| formula | space group | system | theory | remark | result | expt. |
|---|---|---|---|---|---|---|
| Mg3Pt4Zn | C2/m | Hg_Zn defect, 1/4 substitution | SCAN+rVV10 | doubtful: it includes the strain energy of another functional's geometry | ΔE_sub 1.48 eV | - |
| CuPtBiS3 | P212121 | - | r2SCAN | - | cell volume per atom 20.2 Å3/atom | volume = 20.32 Å³/atom (diffraction) |
| Hg6SeTe5 | P2 | Cl_Te defect (site 1 of 3), 1/10 substitution | r2SCAN+SOC | - | calculated largest gap near EF 0.363 eV; calculated ε(lowest unoccupied) − ε(highest occupied) 0.000 eV | - |
| Co2Pt2Cu3(100) surface | C2/m | 10.2 Å thick film | PBEsol | - | γ_surf 2.38 J m-2 | - |
| In2AlN3 | R3 | As_N defect (site 2 of 4), 1/24 substitution | PET-OMat-S (machine-learned potential) | - | ΔE_sub 2.66 eV | - |
| HfTiNbN3(11-20) surface | P3m1 | 6.2 Å thick film | PBEsol | - | D(E) averaged from about 0.2 eV below to about 0.2 eV above EF 0.534 states/eV per atom | - |
| L12 VCo3 | - | - | r2SCAN | - | D(E) averaged from about 0.4 eV below to about 0.4 eV above EF 0.792 states/eV per atom | - |
| In4Ga2P5As | Cm | Ge_P defect (site 2 of 5), 1/15 substitution | LDA | - | calculated ε(lowest unoccupied) − ε(highest occupied) 0.000 eV | - |